First-principles data

When HgCd4Te5 (I-4) (temperature: 300) is calculated with Boltzmann equation in r2SCAN+rVV10, the isotropic average of the lattice thermal conductivity tensor at 300 K (Boltzmann transport, r2SCAN meta-GGA) is 1.41 W m⁻¹ K⁻¹, the smallest principal value of the lattice thermal conductivity tensor at 300 K from the Boltzmann transport equation with r²SCAN is 1.27 W m⁻¹ K⁻¹, the r2SCAN Boltzmann-transport lattice thermal conductivity anisotropy (highest/lowest direction) at 300 K is 1.17 and the mode-averaged phonon linewidth normalized by frequency at 300 K in r2SCAN with van der Waals corrections is 3.9 %.
When Nd$_{2}$BiO$_{2}$ (I4/mmm) is calculated with r2SCAN, for the best-conducting or the mean polarisation, the lowest plasmon resonance energy (max-conductivity or avg. polarization) is 2.15 eV.
We ran r2SCAN+rVV10 on Na2C2O4 (P21/c) and found that its V/N is 11.3 Å3/atom. When it is measured, the volume is 11.92 Å³/atom (295 K, diffraction).
When Ti$_{2}$VO$_{5}$ (C2/c) (temperature: 300) is calculated with Boltzmann equation in the hybrid HSE06 (remark: without scattering by spins, k-mesh untested), the average lattice thermal conductivity at 300 K from the Boltzmann transport equation (HSE06) is 8.99 W m⁻¹ K⁻¹, the smallest principal value of the HSE06 BTE lattice thermal conductivity tensor at 300 K is 8.17 W m⁻¹ K⁻¹ and the ratio of maximum to minimum directional lattice thermal conductivity at 300 K from the Boltzmann transport equation with HSE06 is 1.23.
We ran r2SCAN on IrCu2Al7 (P4/mnc) and found that its shear modulus of elasticity is 80 GPa and its Young modulus is 200 GPa.
We ran HSE06 on NaMg2F5 (Cmcm) and found that its theoretical minimum direct band gap is 8.49 eV.
When K$_{2}$Zn$_{6}$O$_{7}$ (P4$_{2}$/mnm) is calculated with r2SCANh (remark: without LO-TO splitting), the top zone-centre optical mode is 756 cm⁻¹.
When Ag$_{2}$MgGeSe$_{4}$ (I$\bar{4}$) is calculated with AMSET without the carriers' screening of phonons (r2SCAN's bands fitted to HSE06's, with spin-orbit coupling), the relative contribution of polar optical phonons to electron scattering in the pure crystal at 600 K is 94 %, the thermoelectric power factor (PF) anisotropy ratio, best/worst axis, with electron doping optimised for the best axis (AMSET, T = 600 K) is 1.0, the (S²σ)_max along the best-performing axis (n-type, T = 600 K, AMSET) is 4.7 μW/(cm K²), the AMSET n-type conductivity at 600 K for n = 10¹⁹ cm⁻³ is 154 S/cm and the electron mobility at n = 10¹⁹ cm⁻³ and 600 K (AMSET) is 96 cm2/V·s.
We ran an optimally tuned hybrid (PBE-based) on Zr$_{3}$TiO$_{8}$ (I$\bar{4}$2m) and found that its tuned short-range Hartree–Fock exchange fraction is 24.1 % and its spread Ω of the Wannier function used in the optimal tuning is 1.12 Å².
When AgZn$_{2}$InS$_{4}$ (I$\bar{4}$2m) is calculated with HSE06 with spin-orbit coupling where it matters, averaged at 300 K, over all directions, the direction-averaged hole mass from HSE06 is 0.78 m_0.
We ran HSE06 on IGZO (R3m) and found that its theoretical minimum direct band gap is 2.99 eV and its theoretical band gap in the presence of spin-orbit coupling is 2.98 eV. Experiment gives ZnInGaO4 (R-3m) a band gap of 3.27 eV (powder, optical gap).
We ran r2SCAN on calcium ferrite-type MgAl2O4 (Pnma) and found that its aa component of the lattice thermal conductivity tensor at 300 K (BTE with r2SCAN force constants) is 6.00 W m⁻¹ K⁻¹, its phonon thermal conductivity along b at 300 K from r²SCAN Boltzmann transport calculations is 16.35 W m⁻¹ K⁻¹, its c-axis phonon thermal conductivity κ$_{ph}$ at T = 300 K (Boltzmann transport equation, r²SCAN meta-GGA) is 6.33 W m⁻¹ K⁻¹, its Λ$_{50}$ at 300 K (phonon BTE, r2SCAN) is 10.2 nm, its isotopically pure average lattice thermal conductivity at 300 K (r2SCAN, BTE) is 9.65 W m⁻¹ K⁻¹ and its four-phonon scattering fraction for heat-carrying modes at 300 K from the Boltzmann transport equation with r2SCAN is 10.7 %. Experimentally, MgAl2O4 (Fd-3m) has a thermal conductivity of 15 W/(m K) (ceramic). Experimentally, MgAl2O4 (spinel, Fd-3m) has a thermal conductivity of 0.15 W/(cm K), or 15 W/(m K) (single crystal, 298 K).
When Zr2Ir3Si5 (Ibam) is calculated with r2SCAN, the B$_{0}$ is 200 GPa.
When CeRu2Si2 (I4/mmm, no. 139) is calculated with r2SCAN+rVV10, the largest local moment is 0.81 μB, the magnetisation μ$_{0M}$ is 0.13 T, the magnitude of the spin polarization at the Fermi level is 34 % and the energy by which FM order is favored over the best competing order is 18 meV per magnetic atom.
We ran r2SCAN on Sc$_{2}$Rh$_{3}$Ge$_{5}$ (Cmc2$_{1}$) and found that its formation energy is -0.72 eV atom⁻¹.
When double perovskite Sr$_{2}$CaWO$_{6}$ (P2$_{1}$/c) is calculated with TASK, the theoretical band-gap energy is 4.13 eV. In experiments on it, the band gap is 3.6 eV (powder, diffuse reflectance).